formula & space group & case & method & remark & result & expt. \\
\hline
LaAu2ZnGa & I-4m2 & - & DFT (PBEsol) & without LO-TO splitting & maximum zone-center phonon frequency (no LO-TO splitting) 182 cm^-1 & - \\
LaAuCo2 & R3m & - & r2SCAN meta-GGA & - & lowest optical phonon frequency at Γ (imaginary shown as negative) 75.76 cm^-1 & - \\
SBr & Aea2 & pressurized to 2 GPa & PET-OMat-S+D3(BJ) (machine-learned potential) & - & volume 24.8 A^3/atom & SBr (Aea2) at ambient pressure: volume 30.02 Å³/atom (diffraction) \\
TiFeCoGa & F-43m & - & r2SCAN meta-GGA & - & heat of formation -0.38 eV per atom & - \\
GaAlS3 & Cc & ε_[001] = +0.5%, uniaxial & SOGGA11-X & - & theoretical VBM–CBM gap 5.26 eV & - \\
HfTa2CN2 & Immm & - & PET-OMat-S (machine-learned potential) & - & bulk modulus B 283 GPa & - \\
ZnSiO3 & R3c & - & HSE06 hybrid DFT & - & theoretical minimum direct energy gap 5.824 eV & - \\
infinite-layer SrCuO2 & - & - & SOGGA & - & lowest optical phonon frequency at Γ (imaginary shown as negative) 148.1 cm^-1 & - \\
Mg3BeN2O & P4/mmm & - & MACE-MPA-0+D3(BJ) (machine-learned potential) & - & heat of formation -1.50 eV per atom & - \\
B8P3As4Sb & Pm & - & DFT (PBEsol) & - & lowest optical phonon frequency at Γ (imaginary shown as negative) 101.3 cm^-1 & - \\
Ti2S3Se & P-3m1 & - & r²SCAN+D3(BJ) & - & volume 19.8 A^3/atom & - \\
VMo & Imma & - & MACE-MPA-0 (machine-learned potential) & - & volume 14.7 A^3/atom & - \\
Ag3NbS2TeSe & Cm & - & r2SCAN meta-GGA & - & lowest optical phonon frequency at Γ (imaginary shown as negative) 39.02 cm^-1; average high-frequency dielectric constant 5.429; static refractive index n(0) averaged over directions 2.330 & - \\
Mg3BN3 (magnesium boron nitride) & P6_3/m & - & PET-OMAD-S (machine-learned potential) & - & modulus of rigidity (Hill average) 87.73 GPa; Young's modulus (Voigt–Reuss–Hill average) 217.0 GPa; c11 273.4 GPa; c12 61.83 GPa; c13 94.47 GPa; c33 193.1 GPa & - \\
MgPo (magnesium polonide) & F-43m & - & PBEsol+SOC & - & harmonic mean of the directional hole effective masses 0.072 m0; modulus of rigidity (Hill average) 8.46 GPa; Young's modulus (Voigt–Reuss–Hill average) 23.14 GPa; c11 35.88 GPa; c12 25.67 GPa & - \\
Mg4TeSe3 & P6_3mc & - & DFT (PBEsol) & - & harmonic mean of the directional hole effective masses 0.534 m0; modulus of rigidity (Hill average) 13.40 GPa; Young's modulus (Voigt–Reuss–Hill average) 36.53 GPa; c11 64.07 GPa; c12 38.43 GPa; c13 33.10 GPa & - \\